DFT results

## HfGeO₄ (Cmmm, orthorhombic)
DFT (r2SCAN) results
lowest optical phonon at the zone centre (negative if imaginary): 137.9 cm⁻¹

## Ga₂AlAs₃ (Imm2, orthorhombic), (100) facet, 8.1 Å film
rSCAN results
ionization energy: 5.44 eV

## Ru₂HgSi (P4/mmm, tetragonal), (110) facet, 8.3 Å film
DFT (PBEsol) results
surface energy: 1.76 J/m²

## HfTi₂VO₈ (P2, monoclinic)
DFT (LDA) results
remark: doubtful: it includes the strain energy of another functional's geometry
energy of mixing from Ti3VO8 and Hf3VO8 in the C222 structure: 8.456 meV/atom

## zinc-blende SiGe (F-43m, cubic), (110) facet, 11.8 Å film, hydrogen-capped
WC results
electron affinity: 3.57 eV

## In3NAs2 (P3m1)
DFT (PBEsol) results
density of states within about 0.4 eV of the Fermi level: 0.140 states/eV per atom

## Se (C2), As substituting for Se (site 2 of 2), under +2% of biaxial strain in the (11-20) plane, 1 in 24
DFT (r2SCAN) results
calculated widest gap near the Fermi level: 0.305 eV
calculated gap between filled and empty levels: 0.000 eV
measured: undoped Se (hexagonal, P3121): band gap = 1.77 eV

## Ge₅Si (Imm2, orthorhombic), (010) facet, 12.1 Å film, hydrogen-capped
DFT (PBE) results
surface energy relative to the bulk and H2 molecules: 0.355 J/m²

## 2H-WS₂, freestanding sheet, 1 layer
DFT (LDA) results
electron affinity: 4.07 eV
measured: WS2 (R3m): electron affinity = 3.62 eV (film, 1 layer, inverse photoemission with UPS)

## GeSiO₄ (I4₁/amd, tetragonal)
DFT (r2SCAN) results
highest zone-centre vibration of the computed cell: 1014 cm⁻¹

## cotunnite (PbCl₂)
HSE06@PBE results
calculated widest gap near the Fermi level: 4.768 eV
calculated gap between filled and empty levels: 4.768 eV
measured: band gap = 4.86 eV (probably a direct gap, at an unstated temperature, from optical spectra, on microcrystals embedded in NaCl)

## rock-salt TaC (Fm-3m, cubic), (110) facet, 9.4 Å film
optB88-vdW results
remark: doubtful: it includes the strain energy of another functional's geometry
surface energy: 3.44 J/m²
measured: TaC (phase not stated): mean surface energy = 1.29 J/m² (1373 K)

## CdS, (110)-oriented slab, about 10 Å thick, with Te for the outermost S
LAK results
electron affinity: 3.69 eV

## MnPtS₄ (P2/m, monoclinic), freestanding sheet, 2 layers
DFT (r2SCAN) results
ionization energy: 5.97 eV

## In5Al2P7 (Cm), Ga substituting for Al (site 1 of 2), 1 in 6
HSE06@PBE results
calculated widest gap near the Fermi level: 1.796 eV
calculated gap between filled and empty levels: 1.796 eV

## TaMoS₄ (P-6m2, hexagonal), substitutional niobium impurity at the molybdenum site, 1 in 4
DFT (PBEsol) results
remark: doubtful
density of states within about 0.4 eV of the Fermi level: 0.450 states/eV per atom

## CsKBr2 (P-3m1), (11-20) surface, 7.1 Å film
PBE+D3(BJ) results
calculated smallest direct gap: 3.860 eV

## SnPtS₂Se₂ (Pm, monoclinic), freestanding sheet, 2 layers
rev-vdW-DF2 results
remark: doubtful
ionization energy: 5.32 eV

## HfZrGeSi3N8 (Pm)
DFT (PBEsol) results
static dielectric constant: 12.0

## In₂Ga₂AsSc₃N₈ (Pm, monoclinic)
DFT (r2SCAN) results
mean distance from Ga to its 4 nearest neighbours: 2.014 Å
mean distance from As to its 4 nearest neighbours: 2.046 Å

## SnGe₂ (P3m1, trigonal), neutral interstitial hydrogen, 24-atom cell, Ge-rich
DFT (PBE) results
remark: doubtful: it includes the strain energy of another functional's geometry
formation energy: 1.41 eV

## TaNbP4 (Cm)
DFT (PBEsol) results
lowest optical phonon at the zone centre (negative if imaginary): 157.4 cm⁻¹

## β-Sn3N4 (P63/m), Ga substituting for Sn, 1 in 12
DFT (r2SCAN) results
substitution energy: 0.38 eV

## BaScO₂I (Cmcm, orthorhombic)
DFT (PBEsol) results
formation energy: -2.84 eV per atom